Computed values

monoclinic Al2CuNi (P2/m, No. 10) by PBEsol -> energy of formation -0.3 eV per atom
rhombohedral ordered Hf0.5Zr0.5C (R-3m, No. 166), [1-100]–[11-20] shear strain: +3.38% by r2SCAN -> density of states within about 0.2 eV of the Fermi level 0.132 states/eV per atom
WSnS3Se (P3m1) by PBE+D3(BJ) -> volume 20 Å³ per atom
SnSSe, sheet, on the lattice of WSSe by PBEsol (remark: doubtful) -> work function 5.4 eV
orthorhombic Ga2TaSc (Pmn2_1, No. 31) by PET-OMat-S (machine-learned potential) -> elastic Debye temperature 334.0 K
rhombohedral ordered W0.5Mo0.5 (R3, No. 146), -3.6% biaxial strain parallel to (10-10) by r2SCAN -> lattice constant c 8.425 Å, density 14.95 g/cm³, mean distance to the nearest neighbour 2.551 Å, shortest distance from W to its first shell of neighbours 2.480 Å, longest distance from W to its first shell of neighbours 3.207 Å, strain normal to the (10-10) plane 4.061 %
hexagonal Mn2Ti (P6_3/mmc, No. 194), +2% biaxial strain parallel to (0001) by r2SCAN -> density of states within about 0.4 eV of the Fermi level 1.251 states/eV per atom, energy relative to the unstrained cell 10.69 meV/atom, mean in-plane stress, positive in tension 6.730 GPa
orthorhombic Al2Co (Cmmm, No. 65), at a pressure of 5 GPa by LDA -> longest distance from Co to its first shell of neighbours 2.990 Å, change in volume -2.936 %
zircon VLuO4, +1.5% axial strain in the [001] direction by PET-OMat-S (machine-learned potential) -> energy relative to the unstrained cell 2.090 meV/atom, uniaxial stress, positive in tension 3.391 GPa
wurtzite AlN (P63mc), +1.2% uniaxial strain along [11-20] by WC -> computed smallest direct gap 3.894 eV [experiment: unstrained AlN (P63mc): band gap = 6.28 eV]
hexagonal GaIn2ScO6 (P-6m2, No. 187), at a pressure of 6 GPa by HSEsol -> computed smallest direct gap 3.532 eV
wurtzite InN (P63mc) by PBE (remark: doubtful) -> shear modulus (Hill average) 52.54 GPa, Young's modulus (Hill average) 137.9 GPa, elastic constant C11 199.2 GPa, elastic constant C12 94.73 GPa, elastic constant C13 76.33 GPa, elastic constant C33 208.0 GPa [experiment: C12 = 104 GPa (wurtzite, 300 K); InN (P63mc): C11 = 225 GPa (film, grazing-incidence inelastic x-ray scattering), C13 = 108 GPa (film, grazing-incidence inelastic x-ray scattering), C33 = 265 GPa (film, grazing-incidence inelastic x-ray scattering)]
CuCdZnO3 (P3m1) by PBEsol -> density 6.196 g/cm³, mean distance to the nearest neighbour 1.989 Å, lattice constant a 3.299 Å, lattice constant c 16.45 Å, mean distance from the Cu site to its 4 nearest neighbours 1.969 Å
monoclinic Nb2TaC3 (Cm, No. 8) by PET-MAD-S 1.6 (machine-learned potential) (remark: without LO-TO splitting) -> top optical phonon 572 cm⁻¹
normal spinel Ga2MgO4 by HSE06@PBE -> computed band gap 4.7 eV
monoclinic Sb2O5 (P2_1/c, No. 14), (100) biaxial strain, ε∥ = +1.6%, ε⊥ = 0 by r2SCAN -> mean electron mass 0.24 electron masses